Simulation summary

At the DFT (PBE) level, LiBOF2 (space group Cmc21, no. 36) shows a calculated smallest valence-to-conduction band separation at the same k-point of 6.66 eV. According to DFT (r2SCAN), NaPd (space group P63/mmc) has a formation energy of -0.13 eV/atom. According to DFT (r2SCAN), K4CoO2F3 (space group P4/nmm, no. 129) has a formation energy of -2.34 eV/atom. At the DFT (r2SCAN) level, RbSi2As2 (space group C2/m) shows a shear modulus of 27 GPa and an E of 66 GPa. At the DFT (r2SCAN) level, ScPtSi (space group P-6m2, no. 187) shows a cell volume per atom of 16.6 Å³/atom. According to r2SCAN+U, NaMnGe2O6 (space group C2/c) has a magnetic moment of 0.40 μ_B/atom. At the PBE+U level, CrO(OH) (space group P213, no. 198) shows a calculated band-gap energy of 1.88 eV. Experiment gives CrO(OH) (phase not stated) an optical gap of 3.0 eV (n-type inner layer of passive film on Cr, pH 8.5 buffer, photocurrent spectroscopy). According to HSEsol, Na2PdS2 (space group Immm, no. 71) has a formation energy of -0.98 eV/atom. At the DFT (PBEsol) level, La4Gd2Pb2C (space group I4/mmm) shows a theoretical density of 8.70 g/cm3 and a N(E_F) of 0.96 per eV per atom. At the DFT (r2SCAN) level, NaTiF4 (space group Pbcn, no. 60) shows a cell volume per atom of 13.1 Å³/atom. In the lab, it shows a volume of 13.21 Å³/atom (diffraction). At the DFT (r2SCAN) level, Y4CAsS2 (space group I4/mmm, no. 139) shows a cell volume per atom of 21.0 Å³/atom. According to hybrid DFT (HSE06), Cs2NaGaBr6 (space group Fm-3m, no. 225) has a calculated band-gap energy of 2.66 eV. At the DFT (r2SCAN) level, CuNi3O6 (space group R3) shows a formation energy of -0.96 eV/atom. According to DFT (PBE), NaInSe2 (space group R-3m, no. 166) has a cell volume per atom of 24.9 Å³/atom. As measured, NaInSe2 (R-3m) has a volume of 23.79 Å³/atom (diffraction). At the r2SCAN+rVV10 level, MnCl3 (space group R-3m, no. 166) shows a cell volume per atom of 28.3 Å³/atom. At the DFT (r2SCAN) level, LiCaAgC4 (space group P1) shows a magnetic moment of 0.00 μ_B/atom. According to hybrid DFT (HSE06), BaAg2SiTe4 (space group I-42m, no. 121) has a magnetic moment of 0.00 μ_B/atom. According to DFT (r2SCAN), double perovskite Sr2MgUO6 has a theoretical density of 6.42 g/cm3, an E_compound − E_competing phases of 9 meV atom⁻¹ and an E_coh per atom of 6.09 eV/atom. According to r2SCAN+rVV10, AgIn5Po8 (space group P-42m, no. 111) has a formation energy of -0.23 eV/atom. At the r2SCAN+rVV10 level, Mg2Al2SbN5 (space group P1, no. 1) shows a magnetic moment of 0.00 μ_B/atom. According to r2SCAN+U, CsV2F6 (space group Imma, no. 74) has a spin polarisation of the current along its most favourable direction of 0.0 %, a largest altermagnetic band splitting of 0.00 eV, a mean altermagnetic spin-splitting energy ⟨ΔE⟩ of 0.000 eV and an energy gain of the most stable altermagnetic configuration over the lowest non-altermagnetic one of -32.6 meV per magnetic atom. At the hybrid DFT (HSE06) level, NaMnAs (space group P4/nmm, no. 129) shows a calculated band-gap energy of 1.61 eV. According to rev-vdW-DF2, Cs2AuH2 (space group P-3m1, no. 164) has a formation energy of -0.19 eV/atom. At the a study of an altermagnet's splitting in HSE06 (with r2SCAN's k-mesh correction) level, Sr2GdRuO6 (space group P21/c) shows a HSE06-calculated average altermagnetic (AM) splitting of opposite-spin bands of 0.018 eV.